DFT results

compound & symmetry & case & theory & remark & result & lab value \\
\hline
lead(II,IV) oxide & #135 & silver atom occupying a lead lattice site (Ag$_{\mathrm{Pb}}$) (3-fold site), 1 out of 12 & PBEsol & doubtful & theoretical largest eigenvalue gap in the neighborhood of the Fermi level 0.336 eV & undoped Pb3O4 (P42/mbc): band gap 2.1 eV (powder, optical) \\
Ti7VMo4Co4 & Fd-3m & far pair & PBEsol & doubtful & pair interaction energy E$_{int}$ (negative values indicate attraction) 0.131 eV & - \\
calcium orthostannate & #55 & manganese atom occupying a calcium lattice site (Mn$_{\mathrm{Ca}}$), 1 out of 8 & PBEsol & - & net spin magnetisation per cell 5 μ_B; largest atomic spin magnetic moment 4.318 μ_B & - \\
CrClBr2 & C2/m & sheet, 1 layer & r2SCAN+rVV10 & - & ionisation energy 7.05 eV & - \\
Bi$_{2}$IrLiO$_{6}$ & #146 & neutral interstitial oxygen (O$_{\mathrm{i}}$), 30-atom host supercell, chemical potentials taken from the elemental phases & r2SCAN+D3(BJ) & - & E$_{f}$ 1.08 eV & - \\
nickel monosilicide & #59 & - & PBEsol & - & N(E) within ~0.4 eV of E$_{F}$ 0.281 states/eV per atom & - \\
Ca2BN2F & Pnma & Ni substituting for B, 1 in 8 & TM & - & net spin magnetisation per cell 1 μ_B; largest atomic spin magnetic moment 0.515 μ_B & - \\
HfScSb & #129 & neutral antisite antimony on the scandium sublattice (Sb$_{\mathrm{Sc}}$), 24-atom host supercell, chemical potentials taken from the elemental phases & PET-OMat-S (machine-learned potential) & - & E$_{f}$ 2.38 eV & - \\